{"formula": "Cd6S5Te", "sg": "Cm, #8", "case": "V_S^× (site 3 of 5), 36-atom cell", "xc": "PBEsol", "calculated widest gap in the density of states around EF [eV]": 0.906, "calculated occupied-unoccupied gap [eV]": 0.906}
{"formula": "BaScAuS3", "sg": "Cmcm, #63", "case": "Au_S^× (3-fold site), 36-atom cell", "xc": "HSE06", "calculated widest gap in the density of states around EF [eV]": 1.953, "calculated occupied-unoccupied gap [eV]": 0.000}
{"formula": "high-pressure δ-V2O5", "measured": "V2O5 (orthorhombic alpha-V2O5, Pmmn): optical gap 2.47 eV (powder, UV-Vis absorption)", "xc": "optB88-vdW", "calculated widest gap in the density of states around EF [eV]": 1.352, "calculated occupied-unoccupied gap [eV]": 1.352}
{"formula": "wurtz-stannite Cu2CdSiS4", "case": "Bi_Cu, 25% Bi", "measured": "undoped Cu2CdSiS4 (wurtz-stannite, Pmn21): band gap 2.45 eV (300 K, indirect)", "xc": "HSE06", "calculated widest gap in the density of states around EF [eV]": 0.850, "calculated occupied-unoccupied gap [eV]": 0.850}
{"formula": "Y3Sc3In2N8", "sg": "P2/m, #10", "case": "V_N^× (next to 1 In, 2 Sc and 3 Y), 32-atom cell", "xc": "HSE06", "calculated widest gap in the density of states around EF [eV]": 1.065, "calculated occupied-unoccupied gap [eV]": 0.000}
{"formula": "As2O3", "case": "V_O^× (site 2 of 3) in a sheet, 20-atom cell", "xc": "HSE12", "calculated widest gap in the density of states around EF [eV]": 4.039, "calculated occupied-unoccupied gap [eV]": 4.039}
{"formula": "Cd10SSe5Te4", "sg": "P1, #1", "case": "I_Te (site 1 of 4), 1 in 8", "xc": "PBEsol", "calculated widest gap in the density of states around EF [eV]": 0.210, "calculated occupied-unoccupied gap [eV]": 0.000}
{"formula": "Ba2P7I", "sg": "P2_1/m, #11", "case": "V_P^× (site 5 of 5), 40-atom cell", "xc": "PBEsol", "remark": "doubtful", "calculated widest gap in the density of states around EF [eV]": 0.394}
{"formula": "Al2PAs", "sg": "P3m1, #156", "case": "Zn_Al (site 5 of 8), 1 in 32", "xc": "r2SCAN", "calculated widest gap in the density of states around EF [eV]": 1.895, "calculated occupied-unoccupied gap [eV]": 0.000}
{"formula": "Zn2GeO4", "sg": "R-3, #148", "case": "V_O^× (site 3 of 4), 42-atom cell", "measured": "undoped Zn2GeO4 (R-3): band gap 4.68 eV", "xc": "DSH", "calculated widest gap in the density of states around EF [eV]": 4.585, "calculated occupied-unoccupied gap [eV]": 4.585}
{"formula": "ThFe4P12", "sg": "Im-3", "xc": "mTASK", "calculated widest gap in the density of states around EF [eV]": 0.949, "calculated occupied-unoccupied gap [eV]": 0.949}
{"formula": "Al3B3P4As2", "sg": "Cm, #8", "xc": "HISS", "calculated widest gap in the density of states around EF [eV]": 1.541, "calculated occupied-unoccupied gap [eV]": 1.541}